{"compound": "tetragonal Pb₄CdS₃Se₂", "space_group": "I4mm", "method": "PET-MAD-S 1.6 (machine-learned potential)", "remark": "without LO-TO splitting", "top zone-centre optical mode [cm⁻¹]": 223}
{"compound": "tetragonal Al₄PAs₃", "space_group": "P4̄m2", "method": "r²SCAN", "remark": "without LO-TO splitting", "top zone-centre optical mode [cm⁻¹]": 438}
{"compound": "cubic CaSrSi", "space_group": "F4̄3m", "method": "PET-MAD-S 1.6+D3(BJ) (machine-learned potential)", "remark": "without LO-TO splitting", "top zone-centre optical mode [cm⁻¹]": 211}
{"compound": "triclinic Be₂Al₂Si₂P₅N", "space_group": "P1", "system": "-1.2% uniaxial strain parallel to [100]", "method": "PBEsol", "remark": "without LO-TO splitting", "top zone-centre optical mode [cm⁻¹]": 690}
{"compound": "MgCuO2", "space_group": "P4/mmm", "method": "PBEsol", "remark": "without LO-TO splitting", "top zone-centre optical mode [cm⁻¹]": 716}
{"compound": "rhombohedral Mg₂HgZn₂O₅", "space_group": "R3m", "system": "at 6 GPa", "method": "PBEsol", "remark": "without LO-TO splitting", "top zone-centre optical mode [cm⁻¹]": 628}
{"compound": "TaGaF6", "space_group": "Fm-3m", "method": "PBEsol", "remark": "without LO-TO splitting", "top zone-centre optical mode [cm⁻¹]": 679}
{"compound": "TaAu5", "space_group": "Cmmm", "method": "r²SCAN", "remark": "without LO-TO splitting", "top zone-centre optical mode [cm⁻¹]": 141}
{"compound": "monoclinic AsSeCl", "space_group": "C2/m", "method": "optB88-vdW", "remark": "without LO-TO splitting", "top zone-centre optical mode [cm⁻¹]": 262}
{"compound": "tetragonal TiMn₂", "space_group": "I4/mmm", "method": "r²SCAN", "remark": "without LO-TO splitting", "top zone-centre optical mode [cm⁻¹]": 333}
{"compound": "monoclinic SrGeAs₂O₈", "space_group": "C2/m", "method": "r²SCAN+D3(BJ)", "remark": "without LO-TO splitting", "top zone-centre optical mode [cm⁻¹]": 943}
{"compound": "monoclinic CaZrP₂O₈", "space_group": "C2/m", "system": "in the unit cell of SrZrP₂O₈", "method": "r²SCAN+D3(BJ)", "remark": "without LO-TO splitting", "top zone-centre optical mode [cm⁻¹]": 1194}
{"compound": "rhombohedral Ag₃Au₃O₄", "space_group": "R3̄m", "method": "r²SCAN", "remark": "without LO-TO splitting", "top zone-centre optical mode [cm⁻¹]": 601}
{"compound": "monoclinic InAsS", "space_group": "P2₁/m", "system": "+0.8% uniaxial strain parallel to [100]", "method": "PBEsol", "remark": "without LO-TO splitting", "top zone-centre optical mode [cm⁻¹]": 281}
{"compound": "trigonal ZnTe", "space_group": "P3m1", "method": "PBEsol", "remark": "without LO-TO splitting", "top zone-centre optical mode [cm⁻¹]": 203, "expt.": "ZnTe (F-43m): highest zone-centre phonon 176.8 cm⁻¹ (inelastic neutron scattering at room temperature)"}
{"compound": "rhombohedral BaPt₄O₈", "space_group": "R3̄m", "method": "PET-OMat-S (machine-learned potential)", "remark": "without LO-TO splitting", "top zone-centre optical mode [cm⁻¹]": 518}
{"compound": "rhombohedral In₂Ga₃As₄Sb", "space_group": "R3m", "system": "ε_biax = +1% in the (0001) plane", "method": "PET-OMAD-S (machine-learned potential)", "remark": "without LO-TO splitting", "top zone-centre optical mode [cm⁻¹]": 247}
{"compound": "tetragonal CuIn₂PSe₂", "space_group": "I4̄m2", "method": "PET-OMat-S (machine-learned potential)", "remark": "without LO-TO splitting", "top zone-centre optical mode [cm⁻¹]": 298}
{"compound": "MnPtCoNi5", "space_group": "P4/mmm", "method": "r²SCAN", "remark": "without LO-TO splitting", "top zone-centre optical mode [cm⁻¹]": 272}
{"compound": "2H-WSe₂", "system": "applied [112̄0]–[11̄00] shear of +3.6%", "method": "HSE06+D3", "remark": "without LO-TO splitting", "top zone-centre optical mode [cm⁻¹]": 323, "expt.": "unstrained WSe2 (P63/mmc): highest zone-centre phonon 310 cm⁻¹ (resonant Raman scattering)"}
{"compound": "tetragonal BaMgAg₂Al", "space_group": "I4̄m2", "method": "HSE06", "remark": "without LO-TO splitting", "top zone-centre optical mode [cm⁻¹]": 213}
{"compound": "hexagonal Hf₂GeN", "space_group": "P6₃/mmc", "system": "ε_biax = +2.4% in the (0001) plane", "method": "SevenNet-l3i5 (machine-learned potential)", "remark": "without LO-TO splitting", "top zone-centre optical mode [cm⁻¹]": 403}
{"compound": "trigonal Ga₂AlAsSb₂", "space_group": "P3m1", "system": "+1.5% uniaxial strain parallel to [0001]", "method": "PET-OMat-S (machine-learned potential)", "remark": "without LO-TO splitting", "top zone-centre optical mode [cm⁻¹]": 310}
{"compound": "rhombohedral BaPdHgGa", "space_group": "R3m", "method": "PBEsol", "remark": "without LO-TO splitting", "top zone-centre optical mode [cm⁻¹]": 172}